## Al$_2$ZnCu$_{12}$GeS$_{16}$ in I$\bar{4}$2m, no. 121
DFT-r2SCAN results
width of the clear window above the lowest plasmon: 0.26 eV
width of the hyperbolic range of photon energy: 0.00 eV
chroma C*: 7
lightness L*: 33
redness a*: -1
yellowness b*: -7

## δ-molybdenum mononitride in P6$_3$mc, no. 186
DFT-r2SCAN results
volume: 10 Å³ per atom
experimental value: volume 10.01 Å³/atom (diffraction)

## ZnO in F-43m, temperature: 300
Boltzmann equation in the hybrid HSE06 results
mean lattice thermal conductivity at 300 K by the Boltzmann equation in HSE06: 59.68 W/(m K)
lattice thermal conductivity in its worst direction at 300 K by the Boltzmann equation in HSE06: 59.68 W/(m K)
ratio of the best direction's lattice thermal conductivity to the worst's at 300 K by the Boltzmann equation in HSE06: 1.00
mean width of the phonons, as a share of their frequency, at 300 K by the Boltzmann equation in HSE06: 0.82 %
share of the lattice thermal conductivity that is tunnelling between modes at 300 K by the Boltzmann equation in HSE06: 0.66 %
experimental value: ZnO (wurtzite, P63mc): thermal conductivity 0.54 W/(cm K) (300 K)

## MnNiMgF$_6$(1 1 0) surface in P4$_2$nm, no. 102
r2SCAN+U results
ionization potential: 6.7 eV

## Zn3CoS4 in P-43m, temperature: 300
Boltzmann equation in the hybrid HSE06 results
mean width of the phonons, as a share of their frequency, at 300 K by the Boltzmann equation in HSE06: 1.77 %
share of the lattice thermal conductivity that is tunnelling between modes at 300 K by the Boltzmann equation in HSE06: 1.03 %

## Mo$_3$O$_8$F$_2$ in P1, no. 1
DFT-r2SCAN results
shear modulus: 35 GPa
Young's modulus: 81 GPa

## Mo$_3$Zn$_2$O$_8$ in P6$_3$mc, no. 186
DFT-r2SCAN results
shear modulus: 75 GPa
Young's modulus: 198 GPa

## Mo$_2$LuO$_6$ in Pna2$_1$, no. 33
r2SCAN+U results
computed band gap: 0.7 eV

## Mg2AlTaN4 in Pmn21, (110) surface
DFT-r2SCAN results
surface energy: 1.6 J/m²

## InSe (indium(II) selenide) in Pnma, no. 62
r2SCAN+rVV10 results
change of the mean refractive index with pressure: 51.67 10⁻³ per GPa
largest stress-optic coefficient: 26.67 per TPa
largest acousto-optic figure of merit for longitudinal sound: 169.10 10⁻¹⁵ s³/kg
largest Brillouin figure n⁷p²/ρv: 2920.3 10⁻⁹ m² s/kg

## GeTe (germanium monotelluride) in Cmc2$_1$, no. 36, (0 4 1) surface plane
r2SCAN+D4 results
surface energy: 0.2 J/m²

## Au$_3$PtK$_3$ in Cmcm, no. 63
r2SCAN+rVV10 results
density: 7.90 g/cm³
energy above competing phases: 76 meV/atom
cohesive energy: 3.09 eV/atom
states at Fermi level: 0.21 per eV per atom